With HISS, we obtain for NiSi (space group I41/amd, no. 141) a calculated band gap of 0.00 eV. In the lab, NiSi (Pnma) shows a band gap of 0 eV (a metal, no gap).
With HSE06 hybrid DFT, we obtain for GaAl2BSb4 (space group Pm, no. 6) a calculated band gap of 0.79 eV.
With MS2, we obtain for In5GaP4Sb2 (space group C222) (+1% uniaxial strain along [010]) a calculated band gap of 0.24 eV.
With HSE06 hybrid DFT, we obtain for Cd4Zn2SSe5 (space group P3m1, no. 156) a calculated band gap of 1.68 eV.
Calculations on Sr2Ca2Mg2P2BiSb (space group Cm, no. 8) with CAM-B3LYP+SOC yield a calculated band gap of 3.64 eV.
With r2SCAN meta-GGA, we obtain for CdZn4Se5 (space group R3m) (-0.75% biaxial strain in the (0001) plane) a calculated band gap of 1.39 eV. In experiments on Cd0.2Zn0.8Se (alloy, zincblende, F-43m), the band gap is 2.37 eV (film, 300 K, spectroscopic ellipsometry).
Calculations on In2Al2PSb3 (space group R3m) with GAM yield a calculated band gap of 0.00 eV.
With r2SCAN meta-GGA, we obtain for Mg2SiO4 (space group P-3m1) (+3% biaxial strain in the (0001) plane, other dimensions held) a calculated band gap of 5.22 eV. As measured, unstrained Mg2SiO4 (forsterite, Pnma) has a band gap of 8.7 eV (300 K, normal-incidence specular reflectance).